DFT results

crystal	symmetry	experiment	theory	remark	result
Y5GeS4	I4/m, #87	-	phonons alone in PBEsol, at 300 K	-	electron λ_mfp(300 K) 7.6 nm
Zr4BN3	Pm-3m, #221	-	phonons alone in PBEsol, at 300 K	-	electron λ_mfp(300 K) 7.1 nm
AuZnGa	F-43m	-	the Boltzmann equation for a metal (on r2SCAN's electron-phonon coupling, with PBEsol's spin-orbit correction)	-	electron λ_mfp(300 K) 9.3 nm; phonon contribution to the electrical resistivity at 300 K at the r2SCAN level, with any spin-orbit coupling (SOC) correction included 9.67 μΩ-cm; r2SCAN square-wire resistivity ρ (w = 8 nm, T = 300 K, any SOC correction included) 20.0 μΩ-cm; electron Drude lifetime τ_D at T = 300 K from r2SCAN, with spin–orbit correction if any 6.9 fs; ρ_max/ρ_min over directions (r2SCAN, SOC-corrected where applicable) 1.00; lowest principal value of ρ_e-ph at 300 K from r2SCAN with any correction for spin-orbit interaction 9.67 μΩ-cm
Ti4Ni2P3	Amm2, #38	-	phonons alone in r2SCAN, at 300 K	-	electron λ_mfp(300 K) 3.4 nm; ρ_ph(300 K) 75.75 μΩ-cm
W2AlSi3	P4mm, #99	-	phonons alone in PBEsol, at 300 K	-	electron λ_mfp(300 K) 8.7 nm
LaNiGe2	Cmcm, #63	-	phonons alone in r2SCAN, at 300 K	-	electron λ_mfp(300 K) 6.5 nm; ρ_ph(300 K) 25.36 μΩ-cm
CaAuSn	Imm2, #44	-	the Boltzmann equation for a metal (on r2SCAN's electron-phonon coupling, with PBEsol's spin-orbit correction)	-	electron λ_mfp(300 K) 9.6 nm; phonon contribution to the electrical resistivity at 300 K at the r2SCAN level, with any spin-orbit coupling (SOC) correction included 35.53 μΩ-cm; r2SCAN square-wire resistivity ρ (w = 8 nm, T = 300 K, any SOC correction included) 45.7 μΩ-cm; electron Drude lifetime τ_D at T = 300 K from r2SCAN, with spin–orbit correction if any 12.0 fs; ρ_max/ρ_min over directions (r2SCAN, SOC-corrected where applicable) 1.25; lowest principal value of ρ_e-ph at 300 K from r2SCAN with any correction for spin-orbit interaction 31.54 μΩ-cm
Ta2Nb2C3	C2/m, #12	-	phonons alone in PBEsol, at 300 K	-	electron λ_mfp(300 K) 7.6 nm
TaTc	Pm-3m, #221	-	the Boltzmann equation for a metal (on r2SCAN's electron-phonon coupling, with PBEsol's spin-orbit correction)	-	electron λ_mfp(300 K) 47.4 nm; ρ_ph(300 K) 3.99 μΩ-cm; r2SCAN square-wire resistivity ρ (w = 8 nm, T = 300 K, any SOC correction included) 22.2 μΩ-cm; electron Drude lifetime τ_D at T = 300 K from r2SCAN, with spin–orbit correction if any 44.7 fs; ρ_max/ρ_min over directions (r2SCAN, SOC-corrected where applicable) 1.00; lowest principal value of ρ_e-ph at 300 K from r2SCAN with any correction for spin-orbit interaction 3.99 μΩ-cm
HfVP	Pnma	-	the Boltzmann equation for a metal (on r2SCAN's electron-phonon coupling, with PBEsol's spin-orbit correction)	-	electron λ_mfp(300 K) 6.1 nm; ρ_ph(300 K) 44.31 μΩ-cm; r2SCAN square-wire resistivity ρ (w = 8 nm, T = 300 K, any SOC correction included) 65.6 μΩ-cm; electron Drude lifetime τ_D at T = 300 K from r2SCAN, with spin–orbit correction if any 16.3 fs; ρ_max/ρ_min over directions (r2SCAN, SOC-corrected where applicable) 1.38; lowest principal value of ρ_e-ph at 300 K from r2SCAN with any correction for spin-orbit interaction 39.78 μΩ-cm
C16 Zr2Ni	I4/mcm, #140	-	phonons alone in PBEsol, at 300 K	-	electron λ_mfp(300 K) 2.2 nm
Pd4Au5	I4/mmm, #139	-	the Boltzmann equation for a metal (on r2SCAN's electron-phonon coupling, with PBEsol's spin-orbit correction)	-	electron λ_mfp(300 K) 43.5 nm; ρ_ph(300 K) 2.70 μΩ-cm; r2SCAN square-wire resistivity ρ (w = 8 nm, T = 300 K, any SOC correction included) 10.4 μΩ-cm; electron Drude lifetime τ_D at T = 300 K from r2SCAN, with spin–orbit correction if any 50.6 fs; ρ_max/ρ_min over directions (r2SCAN, SOC-corrected where applicable) 1.10; lowest principal value of ρ_e-ph at 300 K from r2SCAN with any correction for spin-orbit interaction 2.54 μΩ-cm
ScHf6N8	Fm-3m, #225	-	phonons alone in PBEsol, at 300 K	-	electron λ_mfp(300 K) 11.5 nm
La3PbN	Pm-3m	-	the Boltzmann equation for a metal (on r2SCAN's electron-phonon coupling, with PBEsol's spin-orbit correction)	-	electron λ_mfp(300 K) 3.8 nm; ρ_ph(300 K) 44.09 μΩ-cm; r2SCAN square-wire resistivity ρ (w = 8 nm, T = 300 K, any SOC correction included) 56.5 μΩ-cm; electron Drude lifetime τ_D at T = 300 K from r2SCAN, with spin–orbit correction if any 7.0 fs; ρ_max/ρ_min over directions (r2SCAN, SOC-corrected where applicable) 1.00; lowest principal value of ρ_e-ph at 300 K from r2SCAN with any correction for spin-orbit interaction 44.09 μΩ-cm
Sc5GeTe5	C2/m, #12	-	the Boltzmann equation for a metal (on r2SCAN's electron-phonon coupling, with PBEsol's spin-orbit correction)	-	electron λ_mfp(300 K) 10.3 nm; ρ_ph(300 K) 37.28 μΩ-cm; r2SCAN square-wire resistivity ρ (w = 8 nm, T = 300 K, any SOC correction included) 56.1 μΩ-cm; electron Drude lifetime τ_D at T = 300 K from r2SCAN, with spin–orbit correction if any 20.8 fs; ρ_max/ρ_min over directions (r2SCAN, SOC-corrected where applicable) 1.21; lowest principal value of ρ_e-ph at 300 K from r2SCAN with any correction for spin-orbit interaction 33.94 μΩ-cm
La5Ni2Al3	Cmcm	-	phonons alone in PBEsol, at 300 K	-	electron λ_mfp(300 K) 1.6 nm
titanium nitride	-	resistivity = 21.7 μΩ cm (bulk)	phonons alone in r2SCAN, at 300 K	-	electron λ_mfp(300 K) 3.8 nm; ρ_ph(300 K) 16.48 μΩ-cm
Ti2CuSi4	Cmcm	-	phonons alone in r2SCAN, at 300 K	-	electron λ_mfp(300 K) 9.0 nm
CdI2-type zirconium ditelluride	-	-	phonons alone in PBEsol, at 300 K	relaxed again to a volume 10% smaller than its try's	electron λ_mfp(300 K) 6.8 nm
LaYAl4	F-43m, #216	-	phonons alone in PBEsol, at 300 K	-	electron λ_mfp(300 K) 3.0 nm
Ti7TaC8	Fm-3m, #225	-	the Boltzmann equation for a metal (on r2SCAN's electron-phonon coupling, with PBEsol's spin-orbit correction)	-	electron λ_mfp(300 K) 13.7 nm; ρ_ph(300 K) 13.67 μΩ-cm; r2SCAN square-wire resistivity ρ (w = 8 nm, T = 300 K, any SOC correction included) 23.3 μΩ-cm; electron Drude lifetime τ_D at T = 300 K from r2SCAN, with spin–orbit correction if any 18.2 fs; ρ_max/ρ_min over directions (r2SCAN, SOC-corrected where applicable) 1.00; lowest principal value of ρ_e-ph at 300 K from r2SCAN with any correction for spin-orbit interaction 13.67 μΩ-cm
TaMoN	P4/nmm, #129	-	phonons alone in PBEsol, at 300 K	-	electron λ_mfp(300 K) 16.2 nm
Ti2InC	P63/mmc	resistivity = 20 μΩ cm (polycrystal, 295 K)	phonons alone in r2SCAN, at 300 K	-	electron λ_mfp(300 K) 18.3 nm; ρ_ph(300 K) 11.78 μΩ-cm
palladium	-	-	phonons alone in PBEsol, at 300 K	-	electron λ_mfp(300 K) 7.7 nm
Sc2AsTe	P6_3/mmc, #194	-	phonons alone in PBEsol, at 300 K	-	electron λ_mfp(300 K) 7.9 nm
Lu2CoGe6	C2/m	-	phonons alone in PBEsol, at 300 K	-	electron λ_mfp(300 K) 5.0 nm
Sc12Ni5Al	Immm, #71	-	phonons alone in PBEsol, at 300 K	-	electron λ_mfp(300 K) 1.7 nm
TmCo2Ge2	I4/mmm, #139	-	phonons alone in PBEsol, at 300 K	-	electron λ_mfp(300 K) 8.7 nm